Computed values

triclinic intermetallic V2Ga3 in P-1
functional: r²SCAN-L
density of states within about 0.2 eV of the Fermi energy: 0.430 states/eV per atom

monoclinic intermetallic AlNi in C2/m, +3% biaxial strain in (001), no Poisson relaxation
functional: DFT (LDA)
density of states within about 0.2 eV of the Fermi energy: 0.454 states/eV per atom

trigonal chromium niobium tungsten nitride (Cr2NbWN4) in P3m1, +1.6% biaxial strain in (0001), no Poisson relaxation
functional: DFT-PBEsol
density of states within about 0.2 eV of the Fermi energy: 0.438 states/eV per atom
energy relative to the unstrained structure: 10.63 meV/atom
⟨σ∥⟩ (tension positive): 9.734 GPa

tetragonal intermetallic TaPt3 in I4/mmm
functional: DFT (LDA)
density of states within about 0.2 eV of the Fermi energy: 0.346 states/eV per atom

rhombohedral thulium indium telluride (TmInTe2) in R-3m
functional: DFT-PBEsol
density of states within about 0.2 eV of the Fermi energy: 2.713 states/eV per atom
⟨vF⟩: 0.715 10⁵ m/s
spin polarization P close to the Fermi level: -85.12 %
maximum atom-resolved spin moment: 1.394 μ_B

tetragonal intermetallic Ti3Pd5 in P4/mmm, under 20 GPa pressure
functional: rev-vdW-DF2
density of states within about 0.2 eV of the Fermi energy: 0.640 states/eV per atom

Ru4CoAu4 in I4/mmm, -1.2% biaxial strain in the (100) plane
functional: DFT-PBEsol
density of states within about 0.2 eV of the Fermi energy: 1.207 states/eV per atom
spin polarization P close to the Fermi level: -28.32 %
maximum atom-resolved spin moment: 1.913 μ_B
energy relative to the unstrained structure: 4.389 meV/atom
⟨σ∥⟩ (tension positive): -3.980 GPa

hexagonal intermetallic IrNi5 in P-62m, biaxially strained by +1.5% in the (0001) plane
functional: AM05+SOC
density of states within about 0.2 eV of the Fermi energy: 1.636 states/eV per atom
maximum atom-resolved spin moment: 0.690 μ_B
highest atom-resolved orbital moment mL in absolute value: 0.051 μ_B

Hf3Cr2In3 in Immm
functional: DFT-PBEsol
remark: not the ground state
density of states within about 0.2 eV of the Fermi energy: 0.867 states/eV per atom
spin polarization P close to the Fermi level: -19.29 %
G_VRH: 48.22 GPa
Young's modulus (Voigt–Reuss–Hill average): 126.4 GPa
maximum atom-resolved spin moment: 2.051 μ_B
Poisson's ratio (Voigt–Reuss–Hill average): 0.311

AlB2-type NbB2 in P6/mmm, biaxially strained by +3.6% in the (10-10) plane
functional: DFT-PBEsol
density of states within about 0.2 eV of the Fermi energy: 0.377 states/eV per atom
⟨vF⟩: 7.611 10⁵ m/s
energy relative to the unstrained structure: 44.04 meV/atom
⟨σ∥⟩ (tension positive): 20.42 GPa

monoclinic lithium lutetium ruthenium oxide (LiLu2RuO6) in C2/m, at the lattice parameters of LiLa2RuO6
functional: DFT-PBEsol
density of states within about 0.2 eV of the Fermi energy: 0.152 states/eV per atom
spin polarization P close to the Fermi level: -31.45 %
maximum atom-resolved spin moment: 1.892 μ_B

RbKHgSb in P-3m1
functional: DFT-HSE06
density of states within about 0.2 eV of the Fermi energy: 0.395 states/eV per atom

tetragonal intermetallic In8Al in I4/mmm
functional: rev-vdW-DF2
remark: doubtful
density of states within about 0.2 eV of the Fermi energy: 0.489 states/eV per atom

cubic intermetallic Ba4Pt in Pm-3m, +1.5% biaxial strain in (001), no Poisson relaxation
functional: DFT-HSE06
density of states within about 0.2 eV of the Fermi energy: 0.748 states/eV per atom
energy relative to the unstrained structure: 2.623 meV/atom
⟨σ∥⟩ (tension positive): 0.560 GPa

MgPdAu6 in I4/mmm, -1.6% biaxial strain in the (001) plane
functional: BLYP
density of states within about 0.2 eV of the Fermi energy: 0.284 states/eV per atom

rhombohedral Ga2S2Se in R-3m, at the lattice parameters of Sc2S2Se
functional: DFT (LDA)
density of states within about 0.2 eV of the Fermi energy: 0.222 states/eV per atom

tetragonal iron platinum nickel nitride (Fe2PtNiN) in P4/mmm, under 5 GPa pressure
functional: DFT-PBEsol
density of states within about 0.2 eV of the Fermi energy: 0.831 states/eV per atom
spin polarization P close to the Fermi level: -61.59 %
maximum atom-resolved spin moment: 2.515 μ_B
magnetocrystalline anisotropy per atom (positive favours an easy axis over an easy plane): 0.289 meV/atom
K_MCA (> 0 for an easy axis): 4.333 MJ/m³
element-resolved orbital moment for the most magnetic element: 0.031 μ_B

cubic intermetallic CoNi in Pm-3m
functional: optB86b-vdW
density of states within about 0.2 eV of the Fermi energy: 1.783 states/eV per atom
⟨vF⟩: 2.044 10⁵ m/s
spin polarization P close to the Fermi level: -84.27 %
maximum atom-resolved spin moment: 1.652 μ_B
relative energy vs. the P4/nmm polymorph: 166.1 meV/atom
experiment: CoNi (alloy, Fm-3m): ordered moment = 1.8 μB (for Co, neutron diffuse scattering)

Y2GaAl4Si in Amm2, -0.75% biaxial strain in the (001) plane
functional: r²SCAN+SOC
density of states within about 0.2 eV of the Fermi energy: 0.210 states/eV per atom

NbMnPd6 in P4/mmm, at 10 GPa
functional: PBEsol+SOC
density of states within about 0.2 eV of the Fermi energy: 0.333 states/eV per atom
maximum atom-resolved spin moment: 3.881 μ_B
highest atom-resolved orbital moment mL in absolute value: 0.013 μ_B

Cu3AsTe4 in I-42m
functional: SOGGA
density of states within about 0.2 eV of the Fermi energy: 0.362 states/eV per atom

tetragonal intermetallic Mn2CoAl3 in P4/mmm, biaxially strained by +3% in the (001) plane
functional: rSCAN
remark: doubtful
density of states within about 0.2 eV of the Fermi energy: 0.503 states/eV per atom
spin polarization P close to the Fermi level: -10.72 %
maximum atom-resolved spin moment: 2.440 μ_B

tetragonal intermetallic MgAuAg in I4mm
functional: DFT-r2SCAN
density of states within about 0.2 eV of the Fermi energy: 0.284 states/eV per atom
⟨vF⟩: 12.20 10⁵ m/s

hexagonal intermetallic Hf3Co2Li3 in P-62m
functional: AM05
density of states within about 0.2 eV of the Fermi energy: 0.787 states/eV per atom

orthorhombic AgTeS2 in Pmn21, biaxially strained by +2% in the (010) plane
functional: r²SCAN+SOC
remark: doubtful: the average over energy may be far from the value at the Fermi level itself, and can even change the other way
density of states within about 0.2 eV of the Fermi energy: 0.182 states/eV per atom

trigonal hafnium titanium tungsten carbide (Hf2TiW3C2) in P3m1, biaxially strained by +0.75% in the (0001) plane
functional: SCAN
density of states within about 0.2 eV of the Fermi energy: 0.904 states/eV per atom

rhombohedral Nb2CSe2 in R-3m, at the lattice parameters of Nb2CS2
functional: r²SCAN+D3(BJ)
density of states within about 0.2 eV of the Fermi energy: 0.226 states/eV per atom

Ta3V2Mo4 in P-3m1
functional: optPBE-vdW
remark: doubtful
density of states within about 0.2 eV of the Fermi energy: 0.783 states/eV per atom

trigonal intermetallic Ru7Rh2Ni in P3m1, biaxially strained by -3% in the (0001) plane
functional: DFT-r2SCAN
density of states within about 0.2 eV of the Fermi energy: 0.930 states/eV per atom
energy relative to the unstrained structure: 53.09 meV/atom
⟨σ∥⟩ (tension positive): -22.93 GPa

Pt2Ti3Si4 in P3m1
functional: DFT-HSE06
density of states within about 0.2 eV of the Fermi energy: 0.644 states/eV per atom

hexagonal chromium molybdenum vanadium nitride (Cr2MoVN4) in P-6m2, biaxially strained by -1.5% in the (0001) plane
functional: DFT-HSE06
density of states within about 0.2 eV of the Fermi energy: 0.322 states/eV per atom
energy relative to the unstrained structure: 9.927 meV/atom
⟨σ∥⟩ (tension positive): -12.45 GPa

tetragonal Co4Y2Si3P in P4mm, ferromagnetic
functional: DFT-r2SCAN
density of states within about 0.2 eV of the Fermi energy: 0.461 states/eV per atom
spin polarization P close to the Fermi level: 28.69 %
maximum atom-resolved spin moment: 0.659 μ_B